DFT results

* LuCsC$_{2}$O$_{6}$ (#15), P = 5 GPa: DFT-PBEsol (remark: without LO-TO splitting) top zone-centre optical mode 1542 1/cm
* LaTeCl (#129): DFT-r2SCAN (remark: without LO-TO splitting) top zone-centre optical mode 236 1/cm
* AlBaGe (#187): MACE-MPA-0 (machine-learned potential) (remark: without LO-TO splitting) top zone-centre optical mode 283 1/cm
* Al$_{3}$PAsSb (#156): PET-OMAD-S (machine-learned potential) (remark: without LO-TO splitting) top zone-centre optical mode 413 1/cm
* B2 NiAl (Pm-3m), +2% uniaxial strain along [111], other dimensions held: DFT-PBEsol (remark: without LO-TO splitting) top zone-centre optical mode 300 1/cm
* NbAuP$_{2}$ (#166): PET-MAD-S 1.6 (machine-learned potential) (remark: doubtful: it relaxed to a cell whose proportions differ from the given one's by over 8%; without LO-TO splitting) top zone-centre optical mode 317 1/cm
* titanium monosilicide (#65): PET-OMAD-S (machine-learned potential) (remark: without LO-TO splitting) top zone-centre optical mode 368 1/cm
* silver gallate (#156): DFT-r2SCAN (remark: without LO-TO splitting) top zone-centre optical mode 769 1/cm; vs experimental value: AgGaO2 (3-layer polytype, R-3m): highest zone-centre phonon 674 cm⁻¹ (powder, Raman)
* NbPb$_{2}$ScO$_{6}$ (#123): DFT-PBEsol (remark: without LO-TO splitting) top zone-centre optical mode 744 1/cm
* zirconium disulphide, freestanding sheet, uniaxial Δa/a$_{0}$ = +1.5% at fixed transverse dimensions, with a the shortest lattice vector: WC (remark: without LO-TO splitting) top zone-centre optical mode 339 1/cm
* WHfO$_{5}$ (#51), P = 10 GPa: DFT-PBEsol (remark: without LO-TO splitting) top zone-centre optical mode 1023 1/cm
* Ni$_{4}$CoMn$_{3}$ (#65): MEAM (force field) (remark: doubtful: it relaxed to a cell whose proportions differ from the given one's by over 8%; without LO-TO splitting) top zone-centre optical mode 283 1/cm
* Cs2ZnS2 (No. 72): PET-OMat-S (machine-learned potential) (remark: without LO-TO splitting) top zone-centre optical mode 276 1/cm
* rutile (titanium(IV) oxide): DFT (LDA) (remark: without LO-TO splitting) top zone-centre optical mode 820 1/cm; vs experimental value: highest zone-centre phonon 826 cm⁻¹ (rutile, B2g, highest Raman-active mode)
* ordered In$_{0.5}$Ga$_{0.5}$S (#187), P = 1 GPa: PBE+D3(BJ) (remark: without LO-TO splitting) top zone-centre optical mode 337 1/cm
* Na2HgO2 (I4/mmm): DFT (LDA) (remark: doubtful; without LO-TO splitting) top zone-centre optical mode 648 1/cm